Task: estimate the r2SCAN+rVV10 result for Sc2HI3 in No. 12.
Answer: calculated band gap E_g 0.0 eV

Q: What does r²SCAN give for IrHfCa in No. 129?
A: The calculated band gap E_g is 0.0 eV.

Task: estimate the HSE06 result for BiMnSnO6 in Pc.
Answer: calculated band gap E_g 1.0 eV

Q: What does HSE06 give for Cd2RbCs3Ge2 in No. 6?
A: The calculated band gap E_g is 0.6 eV.

Task: estimate the r²SCAN result for Pd8Sc2Te in No. 123.
Answer: calculated band gap E_g 0.0 eV

Task: estimate the HSE06 result for CaAsO3 in No. 1.
Answer: calculated band gap E_g 4.3 eV

Task: estimate the HSE06 result for PdAg6Br12 in No. 148.
Answer: calculated band gap E_g 0.0 eV

Task: estimate the HSE06 result for MoBiF6 in No. 148.
Answer: calculated band gap E_g 3.5 eV

Q: What does r²SCAN give for AgK2F5 in No. 15?
A: The calculated band gap E_g is 0.7 eV.

Q: What does r2SCAN+rVV10 give for U2CeK3S6 in No. 12?
A: The calculated band gap E_g is 0.1 eV.

Experiment gives PdS (P42/m) an optical gap of 1.6 eV (at an unstated temperature).
Q: What does HSE06 give for tetragonal palladium sulfide?
A: The calculated band gap E_g is 0.8 eV.

Q: What does HSE06 give for Zr3Fe2Si4 in C2/m?
A: The calculated band gap E_g is 0.0 eV.

Q: What does HSE06 give for C14H10Cu2N6O in No. 7?
A: The calculated band gap E_g is 2.2 eV.

Task: estimate the HSE06 result for NbTaMgO6 in No. 18.
Answer: calculated band gap E_g 5.3 eV

Task: estimate the HSE06 result for W2Se3S in No. 187.
Answer: calculated band gap E_g 0.9 eV

Task: estimate the HSE06 result for C18H16ClN2OP in P-1.
Answer: calculated band gap E_g 3.7 eV